formula; space group; case; theory; remark; result; observed
a-InGaZnO (In:Ga:Zn = 2:3:1); -; O atom (bonded to 1 In and 2 Ga at 1.84 to 2.27 Å), defect-free, quenched sample 1; HSE06 on r²SCAN geometries; "such values missed their lab check; a learned potential made the glass"; ¹⁷O QCC (C_Q) 4.51 MHz; -
amorphous Si3N4 surface with 4.3 NH2 nm⁻² and 4.3 NH nm⁻²; -; reaction N-H* + SiMe(NMe2)3 → N-SiMe(NMe2)2* + HNMe2 (SiMe(NMe2)3 = tris(dimethylamino)(methyl)silane), 1.16 nm² cell; ωB97M-V//r²SCAN+rVV10; "r2SCAN+rVV10 missed its lab check on barriers; its edge-sharing tetrahedra may be unusually reactive; one patch of a glass that a learned potential made; the slab has a lower form"; "reaction barrier from the adsorbed state 1.58 eV; TS energy relative to separated reactants 0.70 eV"; -
gas-phase reaction Cu(acac)(CO) → Cu(acac) + CO; -; acac: acetylacetonato; CCSD(T)//PBE0-D3(BJ); -; bond strength as the dissociation enthalpy at T = 298 K 150.2 kJ mol⁻¹; -
rock salt TaC; -; -; rev-vdW-DF2; -; volume 11 Å³/atom; volume = 11.04 Å³/atom (diffraction)
pristine Si(100) in the p(2×2) asymmetric-dimer structure; -; one impact of a neutral 15 eV Ar atom, incident along the normal, aimed at a point 0.1 Å from the highest Si atom, on a line that passes 0.10 Å from Si at the top and 1.82 Å from Si 1.4 Å below the top, slab at 0 K; r²SCAN molecular dynamics; one trajectory, not a mean; "E_kin of the remaining atoms at the final time step (517 fs) 4.29 eV; change in potential energy ΔU at the end of the trajectory, t = 517 fs 5.59 eV; heat carried away to the surrounding material via damping during the entire 517 fs simulation 4.38 eV"; -
amorphous-phase TiO2; -; one Ne atom, at one cell's bottleneck, in a ring of 5 Ti and 5 O atoms, centred 1.34 Å from the nearest atom of the undisturbed glass, closest contact Ne to O 2.27 Å, at the transition state; r²SCAN+rVV10; "a learned potential made the glass; bonds of the glass change; the top is approximate, as no saddle converged"; "neon partial charge from Bader analysis -0.06 e; displacement of the most displaced atom of the amorphous host 0.95 Å; glass strain energy 1.21 eV"; -
amorphous In-Zn oxide (In:Zn = 1:5); -; "Zn atom (neighbours O at 1.92, 1.99 and 2.06 Å; nearest metal Zn at 2.99 Å; 1.9 Å from the defect) at an O vacancy (charge +1; the missing O was bonded to 4 Zn; nearest metals Zn at 1.8 Å, Zn at 1.9 Å, Zn at 2.0 Å, Zn at 2.5 Å and Zn at 3.2 Å)"; HSE06 on r²SCAN geometries; "a learned potential made the glass; this form is never the stable one in HSE06"; "s contribution to the local spin moment in the PAW sphere 0.030 electrons; α minus β p-electron population in the atom's PAW sphere 0.036 electrons; spin-up minus spin-down d occupation in the atom's PAW sphere 0.009 electrons"; -
trigonal Ni2Ga3; P-3m1, trigonal; -; TASK; not checked against measurements; "(ρ₀λ)_a, constant mean free path 11.8 ×10⁻¹⁶ Ω m²; ρλ along the c axis at constant λ 18.7 ×10⁻¹⁶ Ω m²; direction-averaged ρ₀λ product (constant mean free path approximation) 13.5 ×10⁻¹⁶ Ω m²"; -
gas-phase dissociative ionization e⁻ + GeCl3(Me-amd) → GeCl3 + Me-amd⁺ (rearranged) + 2 e⁻; -; Me-amd: N,N'-dimethylacetamidinato; B2GP-PLYP-D3(BJ)//ωB97X-D3(BJ); not checked against measurements; Eth (thermochemical, 0 K) 11.63 eV; -
elementary step SiHCl3* → SiCl3* + H* on the Si termination of tetragonal MoSi2(112) at 12.1 nm⁻² O precoverage; -; 1.24 nm² cell; rev-vdW-DF2; "not checked against measurements; the surface itself rearranges; the layer rearranges into a lower form than its reference; the layer has a lower arrangement that the search missed; may include a further rebuilding of the surface"; reaction energy with each species adsorbed separately -0.36 eV; -
surface reaction CH2CHC(O)CHCHCCH* + O* ⟶ CHCHC(O)CHCHCCH* + OH* on the Mo(110) slab; -; -; r²SCAN+rVV10//rev-vdW-DF2; the same calculation in rev-vdW-DF2 missed its lab check; Ea relative to separately adsorbed reactants 1.51 eV; -
a 4-atom Ni cluster on bare β-Mo2N(001); -; lowest form found, unreacted with the surface; PBEsol; the same calculation in r2SCAN+rVV10 missed its lab check; "Eb/n relative to isolated adatoms (positive = attractive) 0.13 eV; per-atom energy with the bulk metal as zero 0.46 eV; average binding energy per atom of the supported cluster, free-atom reference (positive = bound) 5.00 eV; energy required to break up into separate 2- and 2-atom clusters on the surface 1.08 eV"; -
monoclinic InGaZnO4; P2/m, monoclinic; Zn-site Li complexed with O-site N (LiZn–NO), Ga and Zn ordered in rows, charge -1, spin 1/2, on the O site with 2 Ga and 2 Zn at a mean 2.03 Å, about Cs symmetry, nucleus: N with 2 Ga at 1.90 Å and 1 Zn at 1.96 Å, part of the defect and with the most spin; HSE06; -; "¹⁴N A-tensor eigenvalue of smallest magnitude -7.35 MHz; ¹⁴N HFC principal value Aii (second largest in magnitude) -7.36 MHz; largest-magnitude principal value of the ¹⁴N hyperfine tensor 115 MHz; core-polarization contribution to the ¹⁴N isotropic hyperfine coupling constant -41.4 MHz"; -
the reaction OH* → H* + O* on Ru(0001) precovered with 11.8 O per nm²; -; 1.02 nm² cell; RPBE//rev-vdW-DF2; the layer rearranges into a higher form than its reference, and a lower one may exist; "ETS − EIS, with the adsorbed reactant as initial state 1.42 eV; reverse barrier height, Eb,rev, from products at infinite separation on the surface 0.87 eV; change in transition-state energy from the clean surface, with both energies relative to the gas 0.91 eV"; -
Bi-doped SiGe (F-43m, 3.7×10²⁰ cm⁻³, 1.56% of Si sites substituted); -; ordered alloy, periodic array of neutral dopants, at the undoped r2SCAN lattice, no spin-orbit coupling; LAK on r²SCAN geometries; not checked against measurements; "energy of the L valley above the CBM (undoped) 0.451 eV; doping-induced change in the conduction valley offset EL − Ec -0.051 eV"; -
tetragonal ZrO2:Sn (P42/nmc, Sn at 18.8% of cations); -; stress-free, one quasi-random Zr26Sn6O64 cell; r2SCAN; "not checked against measurements; the tetragonal cell is distorted, and is tetragonal only on average"; average high-frequency dielectric constant ε∞ 4.92; -